TM gives CsUAuSe3 in Cmcm (remark: doubtful: it includes the strain energy of another functional's geometry) a ΔH_f of -1.02 eV atom⁻¹.
MS-PBEl gives Hf2VNiSi4 in Pmm2 (on the lattice of Hf2TiNiSi4) a density of electronic states g(E) within roughly 0.2 eV on either side of the Fermi level of 0.569 states/eV per atom.
rMS-RPBEl predicts that Cu2NiSn in P4/mmm (uniaxially strained by -3% along [110]) has an atomic volume of 13.3 Å3/atom. In the lab, unstrained Cu2NiSn (Fm-3m) shows a volume of 13.26 Å³/atom (diffraction).
PET-OMat-S (machine-learned potential) gives YSc4Mn5 in P4/mmm an atomic volume of 18.6 Å3/atom.